Simulation summary

Q: What does PET-OMat-S (machine-learned potential) give for CaCu5-type YNi5?
A: The formation energy is -0.33 eV/atom.
Experimentally, it has a formation enthalpy of -204.6 kJ/mol (298 K, experimental value quoted from Pasturel et al.).

Task: estimate the PET-OMat-S (machine-learned potential) result for VNi3Si8 in Cmmm.
Answer: formation energy -0.23 eV/atom